Relaxed structures from a DFT study of C on Hf's site in HfSiO4 (I41/amd)

They can include metastable forms and reference structures, such as a clean host or a free molecule. Learned potentials proposed many of the starting structures, and made any amorphous part.

A periodic cell (CHf15O64Si16), relaxed in HSE06 with forces of up to 0.15 eV/Å left:
96
Lattice="6.5812 -6.5812 5.9708 6.5812 6.5812 5.9708 -6.5812 -6.5812 5.9708" pbc="T T T"
O -1.242 -1.574 2.664
O 1.184 -1.583 2.675
Si -0.038 -1.604 3.745
Hf 3.338 1.636 3.739
O 3.233 -2.856 4.128
O 3.284 -0.438 4.123
O -0.094 -2.823 4.81
O -0.091 -0.376 4.792
Hf -0.008 -4.937 5.239
Si 3.245 -1.644 5.232
O -4.542 -4.898 5.642
O -2.1 -4.932 5.643
O 2.105 -4.949 5.643
O 2.065 1.631 5.638
O 4.485 1.642 5.638
O 4.555 -4.887 5.657
O 1.951 -1.611 6.208
O 4.397 -1.688 6.317
Si -3.305 -4.935 6.72
Si 3.316 -4.929 6.721
Hf -0.013 -1.651 6.718
Si 3.282 1.637 6.714
Hf 6.596 4.898 6.755
O 6.844 -3.453 7.003
O 6.596 -5.992 7.083
O -0.018 -3.738 7.104
O 6.617 0.528 7.101
O -0.003 -6.169 7.178
O 6.563 2.947 7.234
O -3.298 -6.15 7.788
O 3.326 -6.147 7.797
O -3.328 -3.715 7.794
O 3.27 -3.729 7.796
O 3.26 0.447 7.811
O 3.295 2.861 7.78
Hf 3.423 -1.65 8.149
Hf -3.303 -8.231 8.225
Hf 3.287 -8.225 8.182
Si 0.002 -4.924 8.221
Si 6.642 -4.841 8.196
Si 6.579 1.645 8.215
O 1.216 -8.304 8.609
O -1.187 -1.701 8.632
O 1.238 -1.695 8.595
O -1.217 -8.352 8.686
O 5.283 -1.649 8.829
O 7.942 -1.632 8.827
O 5.39 -4.755 9.183
O -1.229 -4.888 9.262
O 1.236 -4.874 9.255
O 7.826 -4.854 9.255
O 5.368 1.639 9.311
O 7.778 1.675 9.326
Si 0.023 -8.114 9.667
Hf 3.254 -4.882 9.695
Si 0.051 -1.769 9.678
Si 6.605 -1.611 9.69
Hf 3.316 1.598 9.688
Hf 9.826 1.668 9.699
O 3.258 -9.467 10.103
O 3.167 -7.02 10.149
O 3.256 -2.869 10.161
O 9.957 -2.862 10.172
O 3.23 -0.405 10.173
O 9.987 -0.405 10.167
O 0.052 -6.885 10.597
O 0.025 -2.903 10.825
O 6.613 -2.828 10.813
O 0.018 -0.522 10.752
O 6.598 -0.414 10.822
O 0.185 -9.411 10.9
Hf -0.027 -11.751 11.066
Si 3.242 -8.264 11.143
Hf 6.581 -4.886 11.189
Si 3.285 -1.643 11.206
Si 9.913 -1.633 11.22
Hf 0.004 -5.01 11.289
O 4.511 -4.958 11.593
O 2.098 -4.918 11.605
C 0.762 -9.292 12.066
O 1.792 -8.561 12.188
O 4.294 -8.212 12.329
O 2.076 -1.635 12.304
O 4.497 -1.644 12.295
O 8.689 -1.627 12.277
O 11.113 -1.62 12.302
Si 3.297 -4.956 12.682
Hf 6.58 -1.646 12.651
O 6.545 -6.157 13.101
O 6.579 -3.732 13.086
O 3.258 -6.169 13.767
O 3.299 -3.743 13.764
Si 6.571 -4.94 14.15
Hf 3.286 -8.233 14.315
O 7.769 -4.945 15.248
O 5.37 -4.93 15.252

A periodic cell (CHf15O64Si16, charge -1, net moment 1 μB), relaxed in HSE06 with forces of up to 0.21 eV/Å left:
96
Lattice="6.5812 -6.5812 5.9708 6.5812 6.5812 5.9708 -6.5812 -6.5812 5.9708" pbc="T T T"
O -1.245 -1.57 2.662
O 1.19 -1.582 2.678
Si -0.039 -1.605 3.741
Hf 3.332 1.633 3.734
O 3.229 -2.862 4.131
O 3.279 -0.442 4.127
O -0.087 -2.829 4.802
O -0.089 -0.38 4.795
Hf 0.003 -4.937 5.23
Si 3.229 -1.649 5.234
O -4.489 -4.958 5.617
O 2.107 -4.954 5.646
O -2.069 -4.939 5.648
O 2.063 1.624 5.637
O 4.486 1.645 5.632
O 4.549 -4.898 5.656
O 1.934 -1.618 6.21
O 4.378 -1.69 6.322
Si -3.283 -4.951 6.717
Si 3.319 -4.938 6.724
Hf -0.039 -1.644 6.721
Si 3.282 1.634 6.71
Hf 6.59 4.937 6.743
O 6.859 -3.618 6.941
O 6.592 -6.032 7.104
O -0.009 -3.733 7.104
O 6.617 0.546 7.096
O 0.003 -6.162 7.178
O 6.57 2.971 7.233
O -3.28 -6.164 7.79
O 3.32 -6.155 7.804
O -3.302 -3.74 7.801
O 3.27 -3.737 7.8
O 3.264 0.441 7.805
O 3.295 2.858 7.772
Hf -3.3 -8.239 8.224
Hf 3.279 -8.236 8.195
Si 0.008 -4.918 8.225
Si 6.648 -4.809 8.166
Hf 3.41 -1.655 8.155
Si 6.588 1.666 8.209
O 1.206 -8.294 8.606
O -1.208 -1.681 8.636
O 1.224 -1.676 8.599
O -1.22 -8.343 8.677
O 5.271 -1.659 8.83
O 7.922 -1.653 8.825
O 5.399 -4.772 9.189
O -1.229 -4.871 9.26
O 1.245 -4.863 9.257
O 7.823 -4.858 9.259
O 5.375 1.642 9.305
O 7.792 1.678 9.319
Si 0.015 -8.138 9.695
Hf 3.268 -4.907 9.701
Si 0.033 -1.719 9.687
Si 6.591 -1.617 9.696
Hf 3.32 1.593 9.688
Hf 9.848 1.656 9.7
O 3.285 -9.48 10.083
O 3.158 -7.047 10.158
O 3.252 -2.886 10.161
O 9.941 -2.866 10.161
O 3.246 -0.422 10.16
O 9.962 -0.412 10.156
O 0.032 -6.854 10.565
O 0.015 -2.873 10.821
O 6.603 -2.832 10.821
O 0.015 -0.473 10.758
O 6.596 -0.413 10.823
O 0.201 -9.385 10.872
Hf 0.015 -11.65 11.119
Si 3.201 -8.303 11.169
Hf 6.582 -4.889 11.181
Si 3.286 -1.655 11.202
Si 9.901 -1.638 11.214
Hf 0.007 -4.996 11.281
O 4.515 -4.965 11.592
O 2.1 -4.921 11.606
C 0.6 -9.062 12.167
O 1.883 -8.591 12.224
O 4.328 -8.226 12.308
O 4.5 -1.651 12.291
O 2.079 -1.638 12.301
O 8.677 -1.633 12.276
O 11.104 -1.622 12.295
Si 3.302 -4.963 12.682
Hf 6.579 -1.646 12.667
O 6.541 -6.155 13.108
O 6.584 -3.73 13.089
O 3.269 -6.176 13.763
O 3.307 -3.747 13.762
Si 6.576 -4.937 14.16
Hf 3.252 -8.249 14.271
O 7.786 -4.942 15.245
O 5.381 -4.903 15.267

A periodic cell (CHf15O64Si16, charge -2), relaxed in HSE06 with forces of up to 0.28 eV/Å left:
96
Lattice="6.5812 -6.5812 5.9708 6.5812 6.5812 5.9708 -6.5812 -6.5812 5.9708" pbc="T T T"
O -1.212 -1.584 2.658
O 1.213 -1.584 2.658
Si 0 -1.604 3.735
Hf 3.324 1.677 3.728
O 3.24 -2.85 4.132
O 3.287 -0.42 4.129
O 0 -2.837 4.781
O 0 -0.359 4.76
Hf 0.001 -4.926 5.235
Si 3.24 -1.634 5.226
O -4.518 -4.918 5.64
O -2.085 -4.927 5.647
O 2.086 -4.927 5.647
O 4.519 -4.918 5.64
O 2.063 1.648 5.636
O 4.48 1.662 5.638
O 1.975 -1.597 6.231
O 4.373 -1.694 6.332
C 6.582 -2.441 6.355
Si -3.299 -4.927 6.717
Si 3.299 -4.927 6.717
Hf 0.001 -1.644 6.739
Si 3.278 1.651 6.713
Hf 6.581 4.925 6.732
O 6.582 -3.709 6.921
O 6.582 -6.087 7.115
O 0 -3.739 7.107
O 6.582 0.56 7.1
O 0 -6.167 7.189
O 6.581 2.966 7.24
O -3.295 -6.145 7.784
O 3.296 -6.145 7.784
O -3.279 -3.728 7.797
O 3.279 -3.728 7.797
O 3.258 0.46 7.81
O 3.29 2.868 7.785
Hf -3.292 -8.218 8.223
Hf 3.293 -8.218 8.222
Si 0 -4.92 8.229
Si 6.582 -4.867 8.178
Hf 3.392 -1.638 8.168
Si 6.582 1.668 8.218
O -1.221 -1.68 8.628
O 1.222 -1.68 8.628
O -1.211 -8.333 8.674
O 1.212 -8.333 8.675
O 5.247 -1.651 8.857
O 7.916 -1.651 8.857
O 5.365 -4.827 9.223
O 7.798 -4.827 9.223
O -1.238 -4.862 9.256
O 1.238 -4.862 9.257
O 5.372 1.66 9.316
O 7.791 1.66 9.316
Si 0 -8.17 9.745
Hf 3.257 -4.904 9.699
Si 0 -1.727 9.687
Si 6.581 -1.614 9.703
Hf 9.849 1.65 9.701
Hf 3.313 1.65 9.701
O 3.342 -9.431 10.102
O 3.296 -7.002 10.1
O 3.246 -2.864 10.164
O 9.917 -2.864 10.164
O 3.235 -0.389 10.165
O 9.929 -0.389 10.165
O 0 -6.843 10.547
O 0 -2.883 10.821
O 6.581 -2.829 10.829
O 0 -0.482 10.756
O 6.581 -0.41 10.832
O 0.001 -9.404 10.946
Hf 0.001 -11.656 11.122
Si 3.341 -8.215 11.197
Hf 6.582 -4.891 11.186
Si 3.283 -1.628 11.198
Si 9.88 -1.629 11.198
Hf 0.001 -5.015 11.288
O 2.102 -4.919 11.608
O 4.519 -4.933 11.606
O 4.606 -8.178 12.203
O 2.208 -8.276 12.303
O 2.075 -1.621 12.291
O 4.496 -1.629 12.289
O 8.667 -1.629 12.289
O 11.088 -1.621 12.29
Si 3.304 -4.931 12.684
Hf 6.582 -1.645 12.689
O 6.581 -6.137 13.111
O 6.582 -3.724 13.098
O 3.324 -6.121 13.781
O 3.292 -3.713 13.756
Hf 3.189 -8.218 14.139
Si 6.582 -4.926 14.168
O 5.382 -4.908 15.264
O 7.781 -4.908 15.264

A periodic cell (CHf15O64Si16, charge -3, net moment 1 μB), relaxed in HSE06 with forces of up to 0.54 eV/Å left:
96
Lattice="6.5812 -6.5812 5.9708 6.5812 6.5812 5.9708 -6.5812 -6.5812 5.9708" pbc="T T T"
O -1.236 -1.65 2.688
O 1.233 -1.651 2.691
Si 0 -1.651 3.735
Hf 3.287 1.633 3.737
O 3.291 -2.866 4.135
O 3.291 -0.436 4.134
O -0.045 -2.87 4.8
O -0.046 -0.432 4.801
Hf -0.009 -4.96 5.232
Si 3.287 -1.651 5.232
O 4.468 -4.983 5.636
O -4.495 -4.924 5.623
O 4.468 1.682 5.636
O -2.081 -4.922 5.667
O 2.063 -4.93 5.654
O 2.063 1.627 5.654
O 1.992 -1.651 6.211
O 4.417 -1.65 6.338
Si -3.309 -4.915 6.724
Si 3.277 -4.942 6.725
Hf 0.036 -1.65 6.742
Si 3.276 1.64 6.724
Hf 6.606 4.931 6.735
O 6.608 -3.827 7.06
O 0.014 -3.723 7.109
O 6.609 0.526 7.059
O 6.562 -6.236 7.225
O -0.014 -6.136 7.173
O 6.562 2.935 7.225
O 3.274 -6.155 7.799
O -3.301 -6.131 7.795
O -3.361 -3.685 7.778
O 3.285 -3.738 7.802
O 3.286 0.436 7.802
O 3.274 2.854 7.798
Hf 3.446 -1.651 8.149
Hf -3.236 -8.233 8.226
Hf 3.274 -8.232 8.202
Si -0.022 -4.905 8.233
Si 6.578 -4.933 8.198
Si 6.579 1.631 8.198
O -1.196 -8.235 8.593
O 1.244 -1.651 8.62
O 1.235 -8.231 8.678
O -1.192 -1.651 8.67
O 7.929 -1.65 8.827
O 5.272 -1.651 8.882
O -1.293 -4.732 9.206
O 1.223 -4.855 9.261
O 5.362 -4.907 9.298
O 7.785 -4.935 9.306
O 5.363 1.605 9.297
O 7.785 1.632 9.306
Hf 3.273 -4.897 9.703
Si 0.049 -1.651 9.724
Si 6.612 -1.651 9.723
Hf 3.273 1.595 9.702
Hf 9.868 1.646 9.707
Si 0.02 -8.229 9.837
O 3.344 -9.461 10.12
O 3.343 -7.004 10.121
O 3.254 -2.886 10.166
O 9.912 -2.87 10.177
O 3.254 -0.416 10.166
O 9.913 -0.431 10.176
O -0.24 -9.726 10.386
O -0.249 -6.732 10.378
O 0.034 -2.857 10.814
O 6.615 -2.864 10.844
O 0.034 -0.443 10.813
O 6.615 -0.438 10.844
Si 3.47 -8.233 11.125
Hf -0.03 -11.481 11.248
Hf -0.031 -4.982 11.248
Hf 6.572 -4.923 11.203
Si 3.293 -1.651 11.2
Si 9.882 -1.651 11.237
O 2.086 -4.96 11.593
O 4.5 -4.961 11.637
C 0.942 -8.229 11.703
O 2.117 -8.237 12.184
O 4.508 -8.233 12.32
O 2.105 -1.65 12.308
O 4.511 -1.651 12.27
O 8.667 -1.65 12.307
O 11.088 -1.651 12.308
Si 3.272 -4.969 12.694
Hf 6.571 -1.651 12.759
O 6.593 -6.16 13.081
O 6.57 -3.747 13.142
O 3.221 -6.2 13.748
O 3.278 -3.753 13.766
Si 6.56 -4.977 14.203
Hf 3.268 -8.233 14.305
O 5.29 -5.144 15.179
O 7.805 -5.026 15.232

A periodic cell (CHf15O64Si16, charge -4), relaxed in HSE06 with forces of up to 0.27 eV/Å left:
96
Lattice="6.5812 -6.5812 5.9708 6.5812 6.5812 5.9708 -6.5812 -6.5812 5.9708" pbc="T T T"
O -1.225 -1.649 2.685
O 1.253 -1.649 2.698
Si 0.013 -1.65 3.73
Hf 3.288 1.639 3.732
O 3.3 -2.871 4.143
O 3.301 -0.432 4.143
O -0.036 -2.872 4.793
O -0.037 -0.43 4.795
Hf -0.012 -4.959 5.239
Si 3.283 -1.651 5.234
O 4.462 -4.989 5.629
O -4.499 -4.931 5.623
O 4.461 1.687 5.628
O -2.086 -4.922 5.669
O 2.06 -4.927 5.656
O 2.06 1.622 5.656
O 1.981 -1.65 6.203
O 4.398 -1.651 6.351
Si -3.314 -4.921 6.723
Si 3.277 -4.939 6.721
Hf 0.017 -1.651 6.734
Si 3.277 1.637 6.721
Hf 6.619 4.931 6.73
O 6.569 -3.86 7.073
O 0.008 -3.722 7.105
O 6.566 0.561 7.071
O 6.568 -6.26 7.243
O -0.013 -6.127 7.174
O 6.569 2.962 7.246
O 3.281 -6.153 7.791
O -3.297 -6.135 7.795
O -3.368 -3.698 7.779
O 3.292 -3.738 7.8
O 3.292 0.436 7.801
O 3.28 2.851 7.79
Hf -3.177 -8.233 8.242
Hf 3.286 -8.232 8.191
Si 6.57 -4.957 8.21
Si -0.024 -4.9 8.236
Hf 3.44 -1.652 8.152
Si 6.569 1.657 8.21
O -1.169 -8.234 8.611
O 1.258 -8.232 8.634
O 1.235 -1.651 8.619
O -1.206 -1.651 8.656
O 7.916 -1.649 8.842
O 5.257 -1.651 8.9
O 1.234 -4.83 9.244
O -1.299 -4.715 9.197
O 5.357 -4.924 9.31
O 7.782 -4.94 9.309
O 5.357 1.622 9.31
O 7.782 1.636 9.309
Hf 3.267 -4.906 9.701
Si 0.032 -1.651 9.715
Si 6.601 -1.651 9.737
Hf 3.267 1.604 9.702
Hf 9.869 1.641 9.704
Si 0.198 -8.23 9.969
O 3.342 -9.461 10.101
O 3.34 -7.004 10.104
O 3.253 -2.889 10.171
O 9.902 -2.874 10.163
O 3.254 -0.413 10.171
O 9.905 -0.428 10.163
O -0.219 -9.764 10.347
O -0.223 -6.694 10.337
O 0.027 -2.858 10.807
O 6.607 -2.87 10.848
O 0.027 -0.443 10.806
O 6.606 -0.432 10.849
Si 3.412 -8.234 11.128
Hf 6.569 -4.924 11.208
Si 3.296 -1.651 11.201
Si 9.881 -1.651 11.218
Hf -0.036 -11.469 11.255
Hf -0.037 -4.994 11.254
O 2.081 -4.954 11.594
O 4.495 -4.96 11.64
C 0.892 -8.229 11.728
O 2.152 -8.239 12.205
O 4.521 -8.233 12.279
O 2.11 -1.65 12.305
O 4.516 -1.652 12.27
O 11.091 -1.651 12.291
O 8.672 -1.65 12.291
Si 3.267 -4.963 12.693
Hf 6.574 -1.651 12.806
O 6.588 -6.161 13.077
O 6.57 -3.757 13.142
O 3.214 -6.187 13.748
O 3.281 -3.75 13.766
Si 6.558 -4.983 14.206
Hf 3.227 -8.233 14.257
O 5.282 -5.161 15.168
O 7.814 -5.05 15.215

A periodic cell (CHf15O64Si16, charge +1, net moment 1 μB), relaxed in HSE06:
96
Lattice="6.5812 -6.5812 5.9708 6.5812 6.5812 5.9708 -6.5812 -6.5812 5.9708" pbc="T T T"
O -1.232 -1.605 2.651
O 1.179 -1.615 2.663
Si -0.036 -1.612 3.743
Hf 3.319 1.626 3.735
O 3.246 -2.859 4.131
O 3.28 -0.44 4.12
O -0.094 -2.837 4.802
O -0.091 -0.38 4.784
Si 3.25 -1.643 5.233
Hf -0.006 -4.941 5.265
O 2.103 -4.951 5.641
O -4.541 -4.9 5.641
O -2.099 -4.936 5.637
O 2.082 1.635 5.623
O 4.553 -4.886 5.658
O 4.526 1.594 5.675
O 1.954 -1.62 6.207
O 4.403 -1.665 6.322
Si -3.302 -4.938 6.719
Si 3.312 -4.931 6.721
Hf -0.014 -1.638 6.707
Si 3.283 1.632 6.716
Hf 6.596 4.918 6.751
O 6.845 -3.462 7
O 6.594 -5.998 7.087
O -0.018 -3.728 7.102
O -0.004 -6.156 7.179
O 6.647 0.416 7.193
O 6.567 2.88 7.157
O -3.295 -6.15 7.791
O 3.324 -6.146 7.802
O -3.323 -3.723 7.799
O 3.267 -3.732 7.799
O 3.252 0.444 7.814
O 3.291 2.857 7.777
Hf -3.296 -8.237 8.227
Hf 3.282 -8.231 8.181
Si 0.003 -4.91 8.211
Si 6.64 -4.84 8.196
Hf 3.413 -1.651 8.151
Si 6.576 1.723 8.265
O 1.214 -8.282 8.617
O -1.183 -1.676 8.623
O 1.24 -1.671 8.585
O -1.214 -8.333 8.691
O 5.288 -1.618 8.818
O 7.944 -1.629 8.83
O 5.388 -4.755 9.185
O -1.217 -4.87 9.273
O 1.223 -4.859 9.271
O 7.822 -4.855 9.258
O 5.35 1.633 9.285
O 7.79 1.689 9.31
Si 0.023 -8.095 9.677
Hf 3.27 -4.895 9.687
Si 0.054 -1.73 9.663
Si 6.605 -1.607 9.694
Hf 3.284 1.592 9.69
Hf 9.853 1.665 9.707
O 3.257 -9.471 10.099
O 3.171 -7.022 10.146
O 3.246 -2.887 10.171
O 9.971 -2.874 10.179
O 3.228 -0.414 10.172
O 9.989 -0.411 10.172
O 0.044 -6.872 10.627
O 0.027 -2.875 10.801
O 6.603 -2.826 10.813
O 0.021 -0.509 10.761
O 6.601 -0.406 10.824
O 0.186 -9.399 10.902
Hf -0.029 -11.731 11.071
Si 3.247 -8.268 11.14
Hf -0.007 -4.941 11.165
Hf 6.579 -4.883 11.192
Si 3.284 -1.651 11.208
Si 9.914 -1.64 11.223
O 4.482 -4.959 11.579
O 2.035 -4.984 11.664
C 0.766 -9.293 12.067
O 1.798 -8.563 12.193
O 4.297 -8.215 12.328
O 2.071 -1.644 12.304
O 4.496 -1.644 12.299
O 8.688 -1.632 12.28
O 11.12 -1.629 12.302
Si 3.287 -4.968 12.69
Hf 6.58 -1.644 12.657
O 6.544 -6.144 13.086
O 6.577 -3.725 13.084
O 3.253 -6.177 13.777
O 3.301 -3.749 13.763
Si 6.569 -4.934 14.145
Hf 3.293 -8.241 14.32
O 7.763 -4.942 15.247
O 5.372 -4.93 15.251

A periodic cell (CHf15O64Si16, charge +1, net moment 1 μB), relaxed in HSE06 with forces of up to 0.14 eV/Å left:
96
Lattice="6.5812 -6.5812 5.9708 6.5812 6.5812 5.9708 -6.5812 -6.5812 5.9708" pbc="T T T"
O -1.23 -1.607 2.653
O 1.185 -1.614 2.66
Si -0.031 -1.615 3.738
Hf 3.326 1.628 3.74
O 3.241 -2.858 4.138
O 3.279 -0.446 4.129
O -0.081 -2.823 4.816
O -0.082 -0.384 4.783
Si 3.252 -1.647 5.239
Hf -0.005 -4.924 5.256
O 2.106 -4.954 5.644
O -4.539 -4.91 5.637
O -2.099 -4.939 5.644
O 2.063 1.64 5.627
O 4.557 -4.89 5.658
O 4.494 1.616 5.653
O 1.967 -1.617 6.242
O 4.398 -1.679 6.336
Si -3.304 -4.943 6.719
Si 3.317 -4.934 6.719
Hf -0.024 -1.643 6.707
Si 3.273 1.637 6.71
Hf 6.6 4.878 6.749
O 6.858 -3.463 7.006
O 6.599 -6.01 7.078
O -0.019 -3.731 7.112
O -0.001 -6.162 7.185
O 6.616 0.432 7.182
O 6.574 2.869 7.186
O -3.298 -6.155 7.792
O 3.328 -6.147 7.802
O -3.321 -3.725 7.795
O 3.264 -3.732 7.795
O 3.241 0.448 7.808
O 3.291 2.856 7.778
Hf 3.335 -1.645 8.121
Hf -3.297 -8.24 8.225
Hf 3.288 -8.234 8.178
Si 0.004 -4.918 8.223
Si 6.644 -4.856 8.188
Si 6.571 1.646 8.251
O 1.217 -8.298 8.61
O -1.184 -1.694 8.623
O 1.231 -1.691 8.598
O -1.211 -8.348 8.69
O 5.336 -1.559 8.762
O 7.955 -1.626 8.82
O 5.391 -4.759 9.173
O -1.22 -4.889 9.279
O 1.23 -4.864 9.272
O 7.821 -4.861 9.255
O 5.355 1.643 9.314
O 7.781 1.68 9.331
Si 0.029 -8.117 9.675
Hf 3.264 -4.897 9.69
Si 0.041 -1.762 9.678
Si 6.655 -1.584 9.71
Hf 3.298 1.601 9.689
Hf 9.839 1.663 9.7
O 3.261 -9.47 10.097
O 3.173 -7.023 10.146
O 3.326 -2.85 10.123
O 9.96 -2.868 10.169
O 3.245 -0.417 10.151
O 9.992 -0.412 10.167
O 0.053 -6.893 10.618
O 0.018 -2.906 10.812
O 6.574 -2.819 10.785
O 0.016 -0.531 10.759
O 6.61 -0.398 10.829
O 0.193 -9.414 10.903
Hf -0.027 -11.752 11.06
Si 3.244 -8.269 11.138
Hf -0.015 -4.994 11.229
Hf 6.576 -4.894 11.181
Si 3.3 -1.641 11.202
Si 9.916 -1.641 11.22
O 4.495 -4.957 11.579
O 2.068 -4.938 11.627
C 0.774 -9.303 12.068
O 1.806 -8.571 12.189
O 4.303 -8.216 12.323
O 2.079 -1.659 12.284
O 4.504 -1.635 12.298
O 8.685 -1.635 12.272
O 11.118 -1.634 12.301
Si 3.291 -4.961 12.683
Hf 6.582 -1.642 12.666
O 6.541 -6.153 13.088
O 6.575 -3.731 13.072
O 3.259 -6.176 13.763
O 3.302 -3.748 13.764
Si 6.567 -4.937 14.141
Hf 3.309 -8.238 14.31
O 5.37 -4.934 15.248
O 7.764 -4.948 15.241

A periodic cell (CHf15O64Si16, charge +3, net moment 1 μB), relaxed in HSE06 with forces of up to 0.34 eV/Å left:
96
Lattice="6.5812 -6.5812 5.9708 6.5812 6.5812 5.9708 -6.5812 -6.5812 5.9708" pbc="T T T"
O -1.245 -1.395 2.582
O 1.2 -1.381 2.591
Si -0.026 -1.508 3.623
Hf 3.309 1.631 3.739
O -0.024 -3.088 4.087
O 3.159 -2.857 4.059
O 3.297 -0.427 4.18
O -0.061 -0.534 4.884
Si 3.134 -1.683 5.157
Hf 0.011 -5.074 5.272
O -4.483 -4.888 5.639
O -2.053 -4.935 5.648
O 2.071 -4.938 5.646
O 4.499 -4.893 5.629
O 2.127 1.646 5.638
O 4.602 1.577 5.7
O 1.94 -1.734 6.226
O 4.3 -1.913 6.325
O 6.429 -1.103 6.437
Si -3.273 -4.927 6.722
Si 3.295 -4.922 6.721
Si 3.335 1.622 6.734
Hf 6.575 5.137 6.719
Hf -0.033 -1.552 6.817
O 0.005 -6.12 7.141
O 6.58 -5.847 7.08
O -0.019 -3.682 7.069
O 6.87 -3.342 7.133
C 7.394 -2.071 7.069
O 6.568 2.955 7.212
O -3.262 -6.134 7.807
O 3.294 -6.127 7.823
O -3.257 -3.729 7.835
O 3.244 -3.72 7.812
O 3.267 0.391 7.779
O 3.341 2.853 7.798
Hf -3.28 -8.215 8.184
Hf 3.258 -8.213 8.212
Si 0.007 -4.88 8.19
Si 6.649 -4.706 8.212
Hf 3.283 -1.651 8.28
O 7.664 -1.638 8.385
O 1.185 -1.593 8.623
O -1.217 -8.089 8.688
O 1.195 -8.118 8.677
O -1.196 -1.597 8.672
Si 6.569 2.378 8.701
O 5.19 -1.663 8.812
O 5.407 -4.758 9.248
O 7.82 1.539 9.239
O -1.174 -4.895 9.316
O 1.192 -4.907 9.311
O 7.821 -4.869 9.3
O 5.345 1.511 9.257
Si -0.007 -8.278 9.747
Hf 3.303 -4.929 9.698
Si 0.027 -1.575 9.736
Si 6.483 -1.642 9.675
Hf 3.285 1.606 9.705
Hf 9.869 1.635 9.691
O 3.288 -9.446 10.109
O 9.869 -2.856 10.136
O 9.793 -0.461 10.11
O 3.189 -7.018 10.217
O 3.176 -2.886 10.164
O 3.217 -0.436 10.159
O -0.043 -9.588 10.575
O 0.012 -2.778 10.814
O 6.682 -2.842 10.752
O 6.674 -0.468 10.776
O 0.015 -0.385 10.811
Hf 0.009 -11.47 11.112
O 0.201 -7.159 11.104
Si 3.253 -8.28 11.209
Hf 6.599 -4.885 11.195
Hf 0.023 -4.74 11.162
Si 3.27 -1.658 11.214
Si 9.85 -1.645 11.223
O 4.482 -4.945 11.578
O 2.003 -4.974 11.681
O 4.445 -8.282 12.305
O 4.516 -1.656 12.264
O 8.662 -1.652 12.325
O 2.073 -1.63 12.304
O 11.089 -1.606 12.253
O 2.019 -8.504 12.408
Si 3.28 -4.967 12.688
Hf 6.59 -1.631 12.717
O 6.577 -6.103 13.074
O 6.571 -3.688 13.107
O 3.292 -6.214 13.73
O 3.306 -3.745 13.75
Si 6.576 -4.911 14.174
Hf 3.389 -8.24 14.262
O 5.349 -5.017 15.217
O 7.803 -4.976 15.22

A periodic cell (CHf15O64Si16, charge +4), relaxed in DD-RSH-CAM with forces of up to 0.10 eV/Å left:
96
Lattice="6.5812 -6.5812 5.9708 6.5812 6.5812 5.9708 -6.5812 -6.5812 5.9708" pbc="T T T"
O 1.15 -1.641 2.625
O -1.237 -1.612 2.673
Si -0.025 -1.593 3.736
Hf 3.297 1.664 3.736
O 3.304 -2.82 4.107
O 3.256 -0.399 4.076
O 0.004 -2.843 4.767
O -0.001 -0.417 4.82
Si 3.268 -1.588 5.12
Hf 0.021 -4.951 5.305
O -4.495 -4.894 5.64
O -2.071 -4.918 5.654
O 2.123 -4.934 5.655
O 4.542 -4.88 5.657
O 4.549 1.643 5.655
O 2.118 1.662 5.65
O 5.839 -0.911 6.096
O 4.582 -1.504 6.163
O 2.182 -1.647 6.29
Si -3.282 -4.912 6.719
Si 3.329 -4.913 6.737
Hf 0.082 -1.624 6.682
Si 3.322 1.663 6.73
Hf 6.565 5.087 6.724
O -0.008 -6.122 7.12
O 6.58 -5.94 7.112
O 0.035 -3.702 7.121
O 6.549 2.822 7.078
O 6.96 -3.467 7.238
C 7.682 -2.435 7.362
O -3.297 -6.111 7.789
O 3.321 -6.114 7.842
O -3.312 -3.692 7.816
O 3.325 -3.696 7.798
O 3.344 0.452 7.799
O 3.308 2.872 7.806
Hf -3.304 -8.215 8.147
Hf 3.237 -8.213 8.23
Si 0.008 -4.913 8.183
Si 6.632 -4.871 8.286
Hf 3.317 -1.623 8.26
O 7.76 -1.832 8.507
Si 6.581 2.175 8.483
O -1.246 -8.233 8.563
O -1.105 -1.602 8.62
O 1.248 -1.603 8.593
O 1.154 -8.134 8.661
O 5.263 -1.631 8.746
O -1.198 -4.858 9.257
O 1.185 -4.94 9.292
O 7.813 -4.892 9.335
O 5.394 -4.817 9.278
O 5.361 1.718 9.315
O 7.819 1.728 9.297
Si -0.084 -8.351 9.659
Hf 3.291 -4.923 9.714
Si 6.457 -1.653 9.729
Si 0.095 -1.575 9.697
Hf 3.25 1.622 9.709
Hf 9.922 1.681 9.722
O 3.218 -9.457 10.144
O 3.191 -2.869 10.149
O 9.918 -2.811 10.149
O 3.232 -0.434 10.134
O 9.881 -0.428 10.142
O 3.129 -7.043 10.237
O -0.025 -9.576 10.605
O 6.682 -0.417 10.717
O -0.389 -7.061 10.79
O 0.029 -2.773 10.772
O 6.613 -2.836 10.793
O 0.038 -0.406 10.793
Hf 0.021 -11.5 11.087
Hf -0.021 -4.741 11.062
Si 3.25 -8.293 11.214
Hf 6.584 -4.907 11.243
Si 3.255 -1.645 11.196
Si 9.876 -1.618 11.246
O 4.428 -4.956 11.597
O 1.959 -5.013 11.679
O 4.489 -1.634 12.231
O 4.388 -8.248 12.325
O 2.058 -1.623 12.286
O 8.672 -1.629 12.317
O 11.095 -1.598 12.295
O 1.849 -8.518 12.436
Si 3.229 -4.974 12.694
Hf 6.572 -1.638 12.689
O 6.579 -6.147 13.065
O 6.578 -3.727 13.109
O 3.229 -6.194 13.767
O 3.266 -3.757 13.756
Si 6.579 -4.957 14.151
Hf 3.528 -8.186 14.316
O 5.368 -5.022 15.214
O 7.789 -5.001 15.213
